Computed values

When Fe3Se4 (Fd-3m) is calculated with PBEsol (remark: not the ground state), the volume is 16.8 Å³/atom. Experimentally, Fe3Se4 (C2/m) has a volume of 17.70 Å³/atom (diffraction).
When InTa8 (I4/mmm) is calculated with MS0, the volume is 17.9 Å³/atom.
We ran PBEsol+D3(BJ) on ordered Hg0.75Zn0.25S (R3m) and found that its volume is 23.6 Å³/atom.
We ran PET-OMat-S (machine-learned potential) on Heusler GaFe2Cr and found that its volume is 11.4 Å³/atom. In the lab, it shows a volume of 12.35 Å³/atom (diffraction).
We ran PET-OMAD-S+D3(BJ) (machine-learned potential) on chalcopyrite CuBSe2 (I-42d) and found that its volume is 16.1 Å³/atom.
We ran r2SCAN on rock-salt magnesium telluride and found that its volume is 26.3 Å³/atom. As measured, MgTe (P63mc) has a volume of 33.00 Å³/atom (diffraction).
We ran PET-MAD-S 1.6 (machine-learned potential) on Mg2BN2Cl (C2/c) and found that its volume is 14.9 Å³/atom. In the lab, Mg2BN2Cl (Pbca) shows a volume of 14.26 Å³/atom (diffraction).
We ran HSE06 on SnCdCu2SSe3 (Cm) and found that its volume is 24.0 Å³/atom.
We ran BEEF-vdW on La2In3Sn (Cm) and found that its volume is 29.4 Å³/atom.
When AlB3N4 (P-43m) (at 16 GPa) is calculated with TM, the volume is 6.7 Å³/atom.
We ran PBEsol on Ti2S (P63/mmc) and found that its volume is 15.5 Å³/atom. Experiment gives Ti2S (Pnnm) a volume of 14.72 Å³/atom (diffraction).
We ran rigid-ion Morse (force field) on ordered Sr0.5Ca0.5O (R-3m) and found that its volume is 15.2 Å³/atom.